First-principles data

Formula  Symmetry  System  Functional  Remark  Result  experiment
RuPt  No. 221  lattice fixed to that of RuAl  DFT-LDA  -  density of states within about 0.2 eV of the Fermi energy 1.137 states/eV per atom; average band velocity magnitude at EF 4.786 10⁵ m/s  -
Cu2CdSiO2Te2  No. 5  -  DFT (PBEsol)  -  volume 18.8 Å³ per atom  -
CoGe2  No. 64  +1% uniaxial deformation along [100]  CHGNet 0.3.0 (machine-learned potential)  -  strain energy Es 0.343 meV per atom; uniaxial stress (tension positive) 0.558 GPa  -
Sr2FeNbO6  No. 12  +1.2% uniaxial deformation along [010]  MS-PBEl  not the ground state  largest single-site spin moment (m_max) 0.990 μB  -
Mn2Fe3Al4  No. 164  under 8 GPa  PBEsol+DMFT  -  theoretical Eg 0.00 eV  -
PuO  No. 166  +0.8% uniaxial deformation along [1-100]  HSE06 hybrid DFT  doubtful: the cells may be in different spin or electronic states, so their differences needn't come from the stated change  density of states within about 0.4 eV of the Fermi energy 0.233 states/eV per atom; largest single-site spin moment (m_max) 4.496 μB  -
RuBi2  C2/m  -  HSE06 hybrid DFT  -  ΔHf 0.07 eV per atom  -
Nb2In  No. 139  -  r2SCAN meta-GGA  -  volume 19.4 Å³ per atom  -
CrGaAl2  No. 139  -  DFT (PBEsol)  -  net spin moment 0.00 Bohr magnetons per atom  -
MoReS3Se  No. 156  under 2 GPa  rev-vdW-DF2  -  spin polarization near the Fermi level 10.10 %; largest single-site spin moment (m_max) 0.290 μB  -
MnFe2PdCo2  No. 99  -  MACE-MPA-0 (machine-learned potential)  -  incompressibility 174 GPa  -
2H-WSe2  -  -  mTASK  -  hole effective mass (harmonic mean over directions) 0.803 m₀; 50th-percentile optical transition energy 4.770 eV  WSe2 (monolayer, P63/mmc): hole mass 0.45 m_e (monolayer, temperature dependence of Shubnikov-de Haas oscillation amplitude)